Simulation summary

trigonal Ga2AlP3 (No. 156), -1.2% uniaxial strain parallel to [1-100] by PET-OMat-S (machine-learned potential) => volume 20.7 Å³/atom
hexagonal TaN (No. 194) by optB86b-vdW => volume 10.6 Å³/atom [measured: volume 9.89 Å³/atom (diffraction)]
Al2GaAs3 (I-4m2), +2% biaxial strain in the (110) plane by GFN1-xTB (tight binding) => volume 22.8 Å³/atom
orthorhombic In2TeS (No. 69), +3% equibiaxial strain in (010) by DFT (r2SCAN) => volume 31.4 Å³/atom
orthorhombic HfSi3O8 (No. 42), at a pressure of 6 GPa by DFT-PBE => volume 19.4 Å³/atom
trigonal GaAl3As4 (No. 164) by DFT-PBEsol => volume 18.4 Å³/atom
trigonal SbBP2 (No. 156) by rev-vdW-DF2 => volume 20.0 Å³/atom
Ru5Rh (P-3m1) by WC => volume 13.5 Å³/atom
triclinic Sn3Ge3Si6N16 (No. 1) by DFT (r2SCAN) => volume 12.3 Å³/atom
rhombohedral CdZnSeTe (No. 160) by DFT-PBEsol => volume 22.5 Å³/atom
tetragonal MgPbBi2 (No. 123) by DFT-PBEsol => volume 28.2 Å³/atom
rhombohedral Nb2W2Mo3 (No. 160) by PET-OMat-S (machine-learned potential) => volume 17.1 Å³/atom